First-principles data

Zn5MgO6 in P-3m1, at 3 GPa by r2SCAN+D3(BJ)-ATM → static permittivity 18.7
tetragonal WBaO4, ε_biax = +3% in the (001) plane by DFT-PBEsol → static permittivity 10.0; vs observed: unstrained WBaO4 (I41/a): static permittivity 8.2 (ceramic, microwave frequency, sintered)
KAcSe2 in R-3m, in the unit cell of AcTlSe2 by DFT-PBEsol → static permittivity 11.6
InCuSO in C2/m by DFT-PBEsol (remark: doubtful) → static permittivity 11.1
BiSbO4 in Cmc21 by DFT-r2SCAN → static permittivity 44.1; vs observed: BiSbO4 (C2/c): static permittivity 19.3 (powder, microwave dielectric measurement)
LuBa2PO6 in Fm-3m, +1.6% (001) biaxial strain, out-of-plane dimension fixed by DFT-PBEsol → static permittivity 25.2
SnCdBeSiP4 in I-4 by DFT-r2SCAN → static permittivity 12.1
ordered FrCs0.5K1.5Cl3 in C2/m, in the unit cell of Fr2CsK3Br6 by DFT-PBEsol → static permittivity 9.8